{"compound": "LiCuZr4S8", "space_group": "F-43m", "method": "SevenNet-l3i5 (machine-learned potential)", "B_0 [GPa]": 74}
{"compound": "Hf2ZrMoN4", "space_group": "P-6m2", "system": "ordered, space group P-6m2, 0% unlike pairs", "method": "PBEsol", "V/N [Å^3/atom]": 11.4}
{"compound": "RhPb", "space_group": "P6_3/mmc", "method": "PBEsol", "remark": "without LO-TO splitting", "highest-frequency Γ mode without LO–TO splitting [cm^-1]": 160}
{"compound": "Sc3InGa2N6", "space_group": "P3m1", "method": "PBEsol", "formation enthalpy [eV/atom]": -1.02}
{"compound": "Co3NiSi8", "space_group": "C2/m", "system": "uniaxial strain ∥ [001]: -3.6%, transverse dimensions constant", "method": "PBE", "average nearest-neighbor distance ⟨d_NN⟩ [angstrom]": 2.282, "shortest center-to-vertex distance in the Ni coordination polyhedron [angstrom]": 2.312, "maximum distance from Ni to its first-shell neighbors [angstrom]": 2.333}
{"compound": "Fe3Ni2", "space_group": "P4/mmm", "method": "PBE", "remark": "doubtful", "formation enthalpy [eV/atom]": -0.03}
{"compound": "LiInPI", "space_group": "R3m", "method": "PBEsol", "remark": "doubtful", "hole effective mass (harmonic mean over directions) [mₑ]": 0.363}
{"compound": "W2MoReS8", "space_group": "P-6m2", "system": "+2% biaxial strain in the (0001) plane, other dimensions held", "method": "PBE+D3(BJ)", "average nearest-neighbor distance ⟨d_NN⟩ [angstrom]": 2.411, "shortest center-to-vertex distance in the S coordination polyhedron [angstrom]": 2.388, "maximum distance from S to its first-shell neighbors [angstrom]": 2.421}
{"compound": "TiTa", "space_group": "Cmmm", "method": "PBE", "remark": "without LO-TO splitting", "highest-frequency Γ mode without LO–TO splitting [cm^-1]": 172}
{"compound": "Pb2SbNbO6", "space_group": "Amm2", "system": "+2.4% (001) biaxial strain, out-of-plane dimension fixed", "method": "HSE06@PBE", "calculated minimum direct energy gap [eV]": 1.721}
{"compound": "cubic perovskite PbSnO3", "space_group": "Pm-3m", "method": "PET-OMAD-S (machine-learned potential)", "V/N [Å^3/atom]": 13.5, "experiment": "PbSnO3 (Fd-3m): volume = 15.39 Å³/atom (diffraction)"}
{"compound": "SnHgSeTe", "system": "sheet, +0.75% biaxial strain in its plane", "method": "PBE", "remark": "doubtful", "VBM depth below vacuum [eV]": 4.70}
{"compound": "ZrVC2", "space_group": "P4/mmm", "system": "on the lattice of ZrTaC2", "method": "PBEsol", "average nearest-neighbor distance ⟨d_NN⟩ [angstrom]": 2.265, "⟨d_NN⟩ (V site, 6-fold coordination) [angstrom]": 2.273}
{"compound": "CuMnSb", "space_group": "I-4m2", "system": "biaxial ε_∥ = -2%, (001) plane", "method": "PBE", "ε_zz (z normal to the (001) plane) [%]": 2.646}
{"compound": "Y2Al5In", "space_group": "I4/mmm", "method": "r²SCAN+SOC", "B_0 [GPa]": 77}
{"compound": "Sr4V6WO16", "space_group": "I-43m", "method": "r2SCAN", "net magnetic moment μ [μB/atom]": 0.44}
{"compound": "Mg2Cd2ZnHgTe6", "space_group": "C2", "system": "biaxial ε_∥ = +1%, (100) plane", "method": "r2SCAN", "hole effective mass (harmonic mean over directions) [mₑ]": 0.257, "strain energy per atom [meV/atom]": 0.870, "mean biaxial stress (tension positive) [GPa]": 0.412}
{"compound": "La2PbS4", "space_group": "I-42d", "system": "biaxial ε_∥ = -2.4%, (110) plane", "method": "PBEsol", "ε_zz (z normal to the (110) plane) [%]": 2.823}
{"compound": "TaFe2Al", "space_group": "Fm-3m", "system": "at the lattice parameters of CrFe2Al", "method": "WC", "net magnetic moment μ [μB/atom]": 0.00}
{"compound": "BaPbSn2O6", "space_group": "P4/mmm", "method": "PBEsol", "V/N [Å^3/atom]": 13.8}
{"compound": "Li7Cr5O12", "space_group": "C2/m", "method": "r2SCAN", "net magnetic moment μ [μB/atom]": 0.54}
{"compound": "TiSi", "space_group": "Cmmm", "system": "pressure: 7.5 GPa", "method": "LDA", "V/N [Å^3/atom]": 13.2}
{"compound": "AlBNP", "space_group": "P-6m2", "method": "r²SCAN+D3(BJ)", "lowest Γ-point phonon frequency excluding acoustic modes (imaginary reported as negative) [cm^-1]": -67.27}
{"compound": "AgInBi", "space_group": "Imm2", "system": "at the lattice parameters of AgInSn", "method": "PBEsol", "average nearest-neighbor distance ⟨d_NN⟩ [angstrom]": 2.979, "⟨d_NN⟩ (Bi site, 12-fold coordination) [angstrom]": 3.232}